GGA-PBE run on MnAuSb [F-43m] (remark: not the ground state) finished: density of states within about 0.4 eV of the Fermi level = 0.467 states/eV per atom, spin polarisation near the Fermi level = -36.52 %, largest spin moment on one atom = 4.052 μB; vs experiment: ordered moment 4.2 μB (for Mn)
PBE+D3(BJ) run on KCaCO₃F(11-20) surface [P-6m2], slab thickness = 5.1 Å finished: electron affinity = 1.05 eV
GGA-PBE run on Al2GaP3 [P3m1] finished: lattice constant a = 3.895 Å, lattice constant c = 9.528 Å
PET-OMAD-S+D3(BJ) (machine-learned potential) run on ordered SrHf₀.₅Ti₀.₅O₃(100) surface [I4/m], slab thickness = 11.2 Å finished: surface energy = 1.60 J/m2
RPBE run on antifluorite Be₂B(111) surface [Fm-3m], slab thickness = 15.8 Å finished: density of states within about 0.2 eV of the Fermi level = 0.306 states/eV per atom
GGA-PBE run on α-cristobalite SiO₂(001) surface [P4₁2₁2], slab thickness = 8.9 Å finished: calculated smallest direct gap = 3.619 eV; vs experiment: bulk SiO2 (P42/mnm): optical gap 8.75 eV (single crystal, 290 K, optical absorption threshold)
PBE+D3(BJ) run on SnSSe [Pm], atomically thin sheet, layer count 2 (remark: doubtful) finished: mean electron mass = 0.34 m_e
rigid-ion Morse (force field) run on ordered Sc₂Mg₀.₅Zn₀.₅O₄ [F-43m] finished: shear modulus (Hill average) = 72.80 GPa, Young's modulus (Hill average) = 190.1 GPa, highest zone-centre vibration of the computed cell = 740.3 cm⁻¹, Poisson's ratio (Hill average) = 0.305, longitudinal speed of sound in a polycrystal = 8.109 km/s, transverse speed of sound in a polycrystal = 4.291 km/s
GGA-PBEsol run on ordered In₀.₅Ga₀.₅AlS₃(010) surface [Cm], slab thickness = 7.4 Å finished: mean distance to the nearest neighbour = 2.253 Å, distance between the film's outermost nuclei = 6.361 Å, shortest distance between two atoms = 2.157 Å
r2SCANh run on ordered In₀.₄Ga₀.₆Sb [C2], neutral In antisite on the Ga site (InGa) (site 1 of 2), supercell size: 30 atoms finished: calculated widest gap near the Fermi level = 0.819 eV, calculated gap between filled and empty levels = 0.819 eV; vs experiment: undoped In0.4Ga0.6Sb (alloy, F-43m): band gap 0.4 eV (polycrystal, 300 K, electrical and optical)
PBE+D3(BJ) run on ordered GaTe₀.₅Se₀.₅, atomically thin sheet (remark: doubtful: it includes the strain energy of another functional's geometry) finished: energy of mixing from GaSe and GaTe as such sheets = 7.862 meV/atom
MACE-MPA-0+D3(BJ) (machine-learned potential) run on α-quartz GeO2 [P3221] finished: volume = 13.8 Å³/atom; vs experiment: volume 13.54 Å³/atom (298 K, diffraction)
GGA-PBE run on gamma-Y₂Si₂O₇(010) surface [P2₁/c], slab thickness = 5.4 Å (remark: doubtful: it includes the strain energy of another functional's geometry) finished: surface energy = 1.00 J/m2
LAK run on orthorhombic AgAlO₂(010) surface, slab thickness = 6.9 Å finished: electron affinity = 4.71 eV
GGA-PBEsol run on ordered AlAs₀.₅P₀.₅ [P-4m2] (remark: doubtful) finished: static permittivity = 11.0
GGA-PBE run on ordered MoS₀.₇₅Te₁.₂₅, substitutional As impurity at the Te site (AsTe) (site 2 of 5) in a sheet, x_As = 10% (remark: doubtful) finished: work function = 4.98 eV
GGA-PBE run on δ′-Ti₂N(001) surface [I4₁/amd], slab thickness = 4.4 Å finished: work function = 3.31 eV
GGA-PBE run on Hf₂ZrMoC₄(010) surface [C2/m], slab thickness = 6.5 Å finished: density of states within about 0.2 eV of the Fermi level = 0.403 states/eV per atom
GGA-PBEsol run on Hf₂Ti₆CN₇ [I4/mmm] finished: density of states within about 0.4 eV of the Fermi level = 0.374 states/eV per atom
GGA-PBE run on ordered Ba₀.₇₅Sr₀.₂₅(110) surface [Fm-3m], slab thickness = 10.3 Å finished: work function = 2.44 eV
HSE run on ordered Hf₀.₅Ti₀.₅CoSb(11-20) surface [R3m], slab thickness = 8.4 Å finished: calculated band gap = 0.76 eV
GGA-PBE run on NbAs₂(100) surface [C2/m], slab thickness = 16.3 Å (remark: doubtful: it includes the strain energy of another functional's geometry) finished: surface energy = 1.40 J/m2
r²SCAN run on HfTi₂VO₈ [P2] (remark: doubtful: it includes the strain energy of another functional's geometry) finished: energy of formation = -3.25 eV/atom
GGA-PBEsol run on CaCdF₄ [C2/m] finished: volume = 13.2 Å³/atom